Computed values

| Crystal | Space group | Case | Theory | Remark | Result | measured |
|---|---|---|---|---|---|---|
| HgCd7S6Se2 | Cm, no. 8 | - | DFT-PBE | - | mean electron effective mass 0.08 m_e | - |
| GeSiO4 | C2221 | +2% uniaxial strain along [001] | GLLB-SC | - | mean electron effective mass 0.59 m_e | - |
| AlBP2 | P-6m2, no. 187 | - | PBE+D3(BJ) | - | calculated band gap 0.68 eV | - |
| MnFePtPd9 | P3m1, no. 156 | - | LAK | - | density of states within about 0.4 eV of the Fermi level 0.760 states/eV per atom; spin polarisation near the Fermi level -49.02 %; largest spin moment on one atom 4.196 μB | - |
| Ni3Zn3Ge2 | Pm, no. 6 | +0.5% isotropic strain within the (001) plane | DFT-PBEsol | - | longest distance from Ni to its first shell of neighbours 2.744 Å; strain normal to the (001) plane -0.629 % | - |
| HfSi3O8 | P2/m, no. 10 | - | DFT-PBEsol | - | calculated smallest direct gap 1.760 eV | - |
| ordered Na0.25Li0.75H | Pmmm, no. 47 | +1.5% isotropic strain within the (100) plane | DFT-PBEsol | - | volume 9.8 Å³/atom | - |
| ZnCdAl4O8 | F-43m | - | DFT-r2SCAN | doubtful | hole mass (harmonic mean over directions) 0.950 m_e | - |
| ordered Hg0.5Cd0.5 | R-3m, no. 166 | - | DFT (LDA) | - | density of states within about 0.2 eV of the Fermi level 0.319 states/eV per atom; mean Fermi velocity 13.22 10⁵ m/s | - |
| B2 NiMn | - | - | DFT-PBEsol | - | density of states within about 0.2 eV of the Fermi level 0.764 states/eV per atom; mean Fermi velocity 3.536 10⁵ m/s; spin polarisation near the Fermi level -64.16 %; largest spin moment on one atom 3.428 μB; Drude plasma energy (mean over directions) 5.586 eV; resistivity times mean free path, ρλ (mean over directions) 7.696 10⁻¹⁶ Ω m² | - |
| In2GaS3 | Immm | - | DFT-PBE | - | formation energy -0.41 eV/atom | - |
| ordered Sn0.375Si0.125Ge0.5 | P-43m, no. 215 | -2.4% isotropic strain within the (001) plane | MACE-MPA-0 (machine-learned potential) | - | energy relative to the unstrained cell 6.190 meV/atom; mean in-plane stress, positive in tension -1.578 GPa | - |
| BaSrTiPbO6 | Pmm2, no. 25 | +1.6% isotropic strain within the (001) plane | HSEsol | - | calculated band gap 2.43 eV | - |
| Al2TeSe | P3m1 | - | DFT (LDA) | - | hole mass (harmonic mean over directions) 0.298 m_e | - |
| ordered Ga0.5Al0.5Bi | P-4m2, no. 115 | +1% uniaxial strain parallel to [001] | PET-OMat-S+D3(BJ) (machine-learned potential) | - | volume 32.4 Å³/atom | - |
| NbO2 | I41/amd | -1% biaxial strain in the (001) plane | PBE+D3(BJ)-ATM | - | density of states within about 0.2 eV of the Fermi level 0.233 states/eV per atom; energy relative to the unstrained cell 5.236 meV/atom; mean in-plane stress, positive in tension -7.465 GPa | - |
| boron nitride | - | nanosheet, biaxially strained in plane by +2.4% | DFT-PBE | - | lowest optical phonon at the zone centre (negative if imaginary) 806.6 cm⁻¹ | - |
| Mg2ZnO3 | P-3m1, no. 164 | -1% isotropic strain within the (0001) plane | DFT (LDA) | - | strain normal to the (0001) plane 0.561 % | - |
| In2GaAlO6 | P-6m2 | +0.75% uniaxial strain along [0001] | SevenNet-0+D3(BJ) (machine-learned potential) | - | volume 11.5 Å³/atom | - |
| Mg14SiAs | Amm2, no. 38 | - | DFT-PBE | - | formation energy 0.00 eV/atom | - |
| beta-indium(II) selenide | - | - | PBE+D3(BJ) | - | bulk modulus 26 GPa | InSe (R3m): bulk modulus = 34.6 GPa (the Reuss average, a lower bound, from the elastic constants) |
| Mn6Cd2CN | P4/mmm, no. 123 | - | SevenNet-0 (machine-learned potential) | - | volume 12.9 Å³/atom | - |
| sodium hexafluoroscandate | Fm-3m, no. 225 | - | DFT-r2SCAN | - | mean electron effective mass 0.61 m_e | - |
| ScBiRu2O6 | P4/mmm, no. 123 | - | DFT-PBE | doubtful | density of states within about 0.2 eV of the Fermi level 0.332 states/eV per atom | - |
| CsP4F13 | I-4, no. 82 | - | HSE06@PBE | - | calculated smallest direct gap 6.367 eV | - |
| SrCaZr2O6 | I-42m, no. 121 | - | MS2 | - | formation energy -3.46 eV/atom | - |
| zinc(II) sulfide | P6_3/mmc, no. 194 | - | HSE06@PBE | - | calculated smallest direct gap 2.812 eV | ZnS (cubic, F-43m): band gap = 3.67 eV (298 K) |
| indium metal | Im-3m, no. 229 | - | DFT-PBEsol | - | volume 25.8 Å³/atom | In (I4/mmm): volume = 26.14 Å³/atom (diffraction) |
| HfSn3O8 | Cmmm, no. 65 | - | HSE06@PBE | - | calculated smallest direct gap 3.316 eV | - |
| ordered Hf0.75Zr0.25O2 | P-42m, no. 111 | -3.6% isotropic strain within the (001) plane | PET-MAD-S 1.6+D3(BJ) (machine-learned potential) | without LO-TO splitting | highest zone-center phonon frequency 792 cm-1 | - |
| SrCaTiMnO6 | Pmmm, no. 47 | +1.5% equibiaxial strain in (001), other strain components zero | RPBE | - | net magnetic moment 0.30 μB/atom | - |
| ordered ZnS0.5Se0.5 | R3m, no. 160 | -0.8% uniaxial strain parallel to [0001] | DFT-PBEsol | - | lattice constant a 3.895 Å; lattice constant c 18.91 Å; density 4.847 g/cm³; mean distance to the nearest neighbour 2.346 Å; shortest distance from S to its first shell of neighbours 2.311 Å; longest distance from S to its first shell of neighbours 2.354 Å | - |